Simulation summary

Sc<sub>6</sub>Al<sub>2</sub>O (Fm-3m) was studied in DFT-r2SCAN, where its surface energy of the most stable facet and termination equals 1.22 J/m2 and its WF of the most easily formed facet in its most stable termination equals 3.23 eV.
The (10-12) surface of Ta<sub>2</sub>CSe<sub>2</sub> (P3m1) was studied in vdW-DF-cx, where its surface energy equals 1.41 J/m2.
Within DFT-r2SCAN, BaZr(AsO<sub>4</sub>)<sub>2</sub> (C2/m) is found to have an ε<sub>∞</sub> (r2SCAN) of 3.05.
Gd(OH)<sub>2</sub>Cl (P2<sub>1</sub>/m) was studied in DFT-r2SCAN, where its volume equals 12.1 Å³/atom. Measurements on Gd(OH)2Cl (P21/m) find a volume of 12.16 Å³/atom (293 K, diffraction).
Within HSE06+D3, Li<sub>2</sub>CdSnTe<sub>4</sub> (I-4) is found to have a calculated band gap E<sub>g</sub> of 1.84 eV.
Within DFT-r2SCAN, the (111) surface of Mn (P4132) is found to have a surface energy of 1.87 J/m2.
LaPd<sub>5</sub> (P6/mmm) was studied in DFT-r2SCAN, where its volume equals 18.4 Å³/atom. In experiments on LaPd5 (P6/mmm), the volume is 17.97 Å³/atom (diffraction).
Within DFT-HSE06, ilmenite-type TiSnO<sub>3</sub> is found to have a calculated band gap E<sub>g</sub> of 1.89 eV. In experiments on TiSnO3 (R-3), the band gap is 1.82 eV (powder, diffuse reflectance).
Within r2SCAN+rVV10, Mo₇TcS₁₆ (#38) is found to have a volume of 18.1 Å³/atom.
Na2In2SiS6 (Cc) was studied in DFT-HSE06, where its calculated lowest direct bandgap equals 3.46 eV. When Na2In2SiS6 (Cc) is measured, the band gap is 3.27 eV (monoclinic).
BaPd(NO<sub>2</sub>)<sub>4</sub>·H<sub>2</sub>O (P2<sub>1</sub>/c) was studied in DFT-r2SCAN, where its calculated band gap E<sub>g</sub> equals 2.38 eV.
Substitutional Ir on the Ti site in LN-type ZnTiO<sub>3</sub> was studied in the study of a defect (r2SCAN, against HSE06's band edges), where its defect formation energy at mid-gap under the most favorable growth conditions equals 1.07 eV.
InAlSb<sub>2</sub> (P-4m2) was studied in DFT-HSE06, where its calculated band gap E<sub>g</sub> equals 1.25 eV.
Within DFT-r2SCAN, stannite Cu<sub>2</sub>CdSnSe<sub>4</sub> (I-42m) is found to have a volume of 24.6 Å³/atom. As measured, Cu2CdSnSe4 (I-42m) has a volume of 24.26 Å³/atom (diffraction).
The (110) surface of D022 NbGa<sub>3</sub> was studied in DFT-r2SCAN, where its surface energy equals 1.39 J/m2.
Within DFT-HSE06, γ-Mg<sub>2</sub>SiO<sub>4</sub> is found to have a calculated lowest direct bandgap of 7.04 eV. Measurements on Mg2SiO4 (forsterite, Pnma) find a band gap of 8.4 eV (single crystal).
1T-CrTe<sub>2</sub> was studied in r2SCAN+D3 (remark: the magnetic order is undecided), where its largest site-resolved magnetic moment equals 2.95 μ_B, its μ<sub>0M</sub> equals 0.39 T, its absolute value of the spin polarization at E<sub>F</sub> equals 29 % and its magnetic energy difference ΔE = E<sub>other</sub> − E<sub>FM</sub> (lowest-energy other order) equals 3 meV per magnetic atom. Measurements on it find a saturation moment per atom of 0.7 μB (magnetisation).
Within the study of a defect (r2SCAN+rVV10, against HSE06's band edges), a Ni interstitial in Ag<sub>3</sub>SbSe<sub>2</sub>S<sub>2</sub> (C2) is found to have a defect formation energy at mid-gap under the most favorable growth conditions of 1.67 eV and a formation energy of the interstitial with the Fermi level at midgap, referenced to the pure element of 0.51 eV.
Within DFT-r2SCAN, the (010) surface of CdSiN<sub>2</sub> (Pmc2<sub>1</sub>) is found to have an ionization potential of 4.56 eV.
Within DFT-r2SCAN, the (110) surface of Heusler Pd<sub>2</sub>HfGa is found to have a vacuum work function of 4.21 eV.
A native Zn interstitial in rock-salt ZnO was studied in the study of a defect (r2SCAN, against HSE06's band edges), where its defect formation energy at mid-gap under the most favorable growth conditions equals 1.78 eV and its formation energy of the interstitial with the Fermi level at midgap, referenced to the pure element equals 1.78 eV.
ZnGaPS (Pmn2<sub>1</sub>) was studied in DFT-r2SCAN, where its modulus of rigidity equals 45 GPa and its Young's modulus E equals 115 GPa.
The (110) surface of LiMnSiO4 (Cmcm) was studied in DFT-r2SCAN, where its r2SCAN molecular adsorption energy of CH<sub>4</sub> equals -0.13 eV.
Co<sub>24</sub>Ni<sub>5</sub> (I-43m) was studied in DFT-r2SCAN, where its modulus of rigidity equals 61 GPa and its Young's modulus E equals 166 GPa.